Simulation summary

Task: estimate the r2SCAN meta-GGA result for GaNbO4 (C2/m) ((001)-plane biaxial strain: +3%).
Answer: volume per atom 13.0 A^3/atom
When unstrained GaNbO4 (C2) is measured, the volume is 12.59 Å³/atom (diffraction).

Q: What does r²SCAN+D3(BJ) give for C10H10I4N2Zn (P2_1/c)?
A: The first-shell ⟨d⟩ at the I site is 2.770 Å.

Task: estimate the B1WC result for BaTi2O5 (Pnma) (under uniaxial strain of -0.8% in the [010] direction).
Answer: calculated electronic band gap 4.31 eV
As measured, BaTi2O5 (C2) has an optical gap of 3.4 eV (roughly, at an unstated temperature, from the optical absorption edge, on a single crystal).

Q: What does HSE06+BSE give for rhombohedral KNbO3 (R3m) (+1.5% shear strain between [11-20] and [1-100])?
A: The EB of the lowest-lying direct exciton is 0.716 eV, the energy of the lowest optically active exciton is 4.102 eV and the n at 589 nm including e–h interaction is 2.326.
Experimentally, unstrained KNbO3 (Amm2) has a refractive index of 2.33 (at 633 nm).